First-principles data

SOGGA11 run on WCoPt2 [I4/mmm], antiferromagnetic order between adjacent (101) planes (remark: doubtful: it includes the strain energy of another functional's geometry) finished: total energy with respect to the ferromagnetically initialised solution = -0.11 meV per Co atom
r2SCAN+D3(BJ) run on As2O5 [P63/mmc] finished: average volume per atom = 16.0 A^3/atom [experiment: As2O5 (P212121): volume 12.07 Å³/atom (diffraction)]
DFT (LDA) run on fluorite-type GeO2 finished: formation energy from the elements = -1.38 eV/atom [experiment: GeO2 (phase not stated): formation enthalpy -538 kJ/mol (298 K)]
DFT-PBEsol run on Pb3MoO6 [C2/m], -3% isotropic strain within the (001) plane finished: electron effective mass m* = 0.61 m_e
DFT-HSE06 run on RuAgF6 [R-3], uniaxial strain ε = +2.4% along [0001] finished: maximum site-projected spin moment = 2.270 μB, uniaxial tensile stress (negative in compression) = 0.244 GPa
DFT-r2SCAN run on In4Al3Sb2As5 [R3m], -2.4% isotropic strain within the (10-10) plane finished: lattice parameter c = 71.91 Å, ρ_calc = 5.082 g/cm³, mean nearest-neighbour distance = 2.545 Å, shortest bond length from Al to its first coordination sphere = 2.416 Å, d_max from Al to its first coordination shell = 2.636 Å, strain component in the direction normal to (10-10) = 1.817 %
SCAN+rVV10 run on Mg2Cd2ZnTe5 [R3m] finished: density of states within about 0.2 eV of the Fermi energy = 0.311 states/eV per atom
PET-OMat-S (machine-learned potential) run on Sc3CoSn3Ge2 [P-62m] finished: elastic constant C11 = 15.64 GPa, elastic constant C12 = 172.1 GPa, elastic constant C13 = 44.95 GPa, elastic constant C33 = 128.8 GPa, elastic constant C44 = 15.05 GPa
DD-r2SCANH run on C2H4N2S2 [P21/c] finished: calculated band gap = 4.14 eV
DFT-HSE06 run on Pt10NiPd [P2/m] finished: density of states within about 0.4 eV of the Fermi energy = 0.670 states/eV per atom, spin polarization near the Fermi level = -3.94 %, maximum site-projected spin moment = 1.537 μB
DFT-PBEsol run on BaMg6Cu2Au2 [Amm2] finished: density of states within about 0.4 eV of the Fermi energy = 0.531 states/eV per atom
PBEsol+SOC run on Co4N [Pm-3m], at 16 GPa finished: density of states within about 0.2 eV of the Fermi energy = 1.327 states/eV per atom, maximum site-projected spin moment = 1.881 μB, magnitude of the largest atomic orbital magnetic moment = 0.138 μB [experiment: Co4N (Pm-3m): ordered moment 1.43 μB (film, for Co, 300 K, XMCD)]
MACE-MPA-0 (machine-learned potential) run on Na3AuTe2 [I4132], +1.2% uniaxial strain along [111] finished: energy relative to the unstrained structure = 0.391 meV per atom, uniaxial tensile stress (negative in compression) = 0.329 GPa
DFT-r2SCAN run on ordered Hg0.8Zn0.2Se0.2Te0.8 [I-4m2], -2% isotropic strain within the (001) plane finished: strain component in the direction normal to (001) = 2.639 %
vdW-DF2 run on Nb3CrAl2C2 [P3m1] finished: density of states within about 0.2 eV of the Fermi energy = 0.433 states/eV per atom
rSCAN run on powellite (CaMoO4), shear strain of +4.5% between the [110] and [001] directions finished: calculated direct gap Eg,dir = 3.850 eV [experiment: unstrained CaMoO4 (tetragonal scheelite, I41/a): band gap 3.79 eV (powder, UV-vis diffuse reflectance)]